## PbGeCTe (P3m1, #156), in the PbGeCSe lattice
r²SCAN+rVV10 results
theoretical band gap: 0.0 eV

## AuAg7InSb (gold silver indium antimonide) (Pm, #6)
DFT-PBEsol results
theoretical band gap: 0.0 eV

## BaZnAsF (P4/nmm), on the lattice of BaCdAsF
SCAN results
theoretical band gap: 0.2 eV

## Ru2C3 (ruthenium carbide) (P63/mmc, #194), in the Ru2B3 lattice
LAK results
theoretical band gap: 0.0 eV

## MoSeS (C2/m, #12), -1% (100) biaxial strain
GFN1-xTB (tight binding) results
remark: doubtful: it relaxed to a cell whose proportions differ from the given one's by over 8%
theoretical band gap: 1.2 eV
experiment: MoSeS (P3m1): optical gap = 1.78 eV (film, 1 layer, 0 K, photoluminescence of the neutral exciton)

## Zr3GeO8 (I-42m, #121), uniaxial [100] strain of -1%
DFT-PBE results
theoretical band gap: 4.0 eV

## CuInSn (Amm2)
DFT-r2SCAN results
theoretical band gap: 0.0 eV

## Ag2CuSn intermetallic (Pmm2, #25)
rev-vdW-DF2 results
theoretical band gap: 0.0 eV